PBEsol run on FeCoNi [Amm2], +1.5% biaxial strain in the (001) plane finished: average DOS within approximately ±0.2 eV of the Fermi level = 0.917 states/eV per atom, DOS spin polarization near EF = -61.30 %, largest on-site spin moment = 2.448 Bohr magnetons, mean in-plane stress (negative in compression) = 4.671 GPa
EAM (force field) run on CsCl-type CuZr, ε_biax = +1% in the (111) plane finished: volume per atom = 17.0 Å³/atom
PET-OMat-S (machine-learned potential) run on Mo3Ru3Ge2Si [P-6, hexagonal] finished: volume per atom = 14.7 Å³/atom
LDA run on δ-TaN [Fm-3m, cubic] finished: E_f = -1.30 eV per atom; vs experimental value: TaN (hexagonal): formation enthalpy = -251 kJ/mol (298 K)
HSE06@PBE run on ordered Ga0.75Al0.25P [Pmm2, orthorhombic] finished: theoretical minimum direct band gap = 2.348 eV
SevenNet-0 (machine-learned potential) run on In2GaNAs2 [Imm2] finished: incompressibility = 52 GPa
LDA run on ScPb2SbO6 [Imm2, orthorhombic], ε_biax = -2.4% in the (100) plane finished: effective mass of electrons = 0.32 m₀
HSE06 run on MnPSe3 [R-3], at 4 GPa finished: theoretical minimum direct band gap = 1.935 eV, largest on-site spin moment = 4.401 Bohr magnetons; vs experimental value: MnPSe3 (R-3) at ambient pressure: band gap = 2.5 eV; MnPSe3 (layered rhombohedral, R-3) at ambient pressure: ordered moment = 4.666 μB (powder, for Mn, 15 K, neutron magnetic PDF)
PBEsol run on BiSb3Te6, 2D sheet finished: ionisation energy = 5.07 eV
PBE run on Sr2GaTaO6 [I4/m, tetragonal], ε_biax = +0.5% in the (001) plane finished: length of lattice vector a = 5.647 Å, lattice constant c = 7.990 Å, calculated density = 6.802 g/cm^3, average nearest-neighbor distance ⟨dNN⟩ = 2.130 Å, shortest O–neighbor distance in the first coordination shell = 1.995 Å, d_max from O to its first coordination shell = 2.023 Å; vs experimental value: unstrained Sr2GaTaO6 (I4/m): a = 5.577 Å (X-ray powder diffraction)
HSE06 run on NiPS3 [C2/m, monoclinic] (remark: not the ground state) finished: largest on-site spin moment = 1.481 Bohr magnetons; vs experimental value: ordered moment = 1.05 μB (monoclinic layered honeycomb, for Ni, quoted from earlier experiment)
HSE06 run on InBiPBr, 2D sheet, +4% equibiaxial in-plane strain (remark: doubtful) finished: ionisation energy = 5.04 eV
LDA (VWN) run on FeVAs2 [Pmn21, orthorhombic] finished: theoretical energy gap = 0.00 eV
LDA run on ordered CdS0.5Se0.5 [P1, triclinic] finished: volume per atom = 25.9 Å³/atom
PBEsol run on ScBiFe2O6 [R3, rhombohedral], ↑↓↑↓ spin stacking of (0001) planes finished: volume per atom = 11.4 Å³/atom
PBEsol run on thortveitite-type Mg2As2O7 [C2/m, monoclinic] finished: effective mass of electrons = 0.40 m₀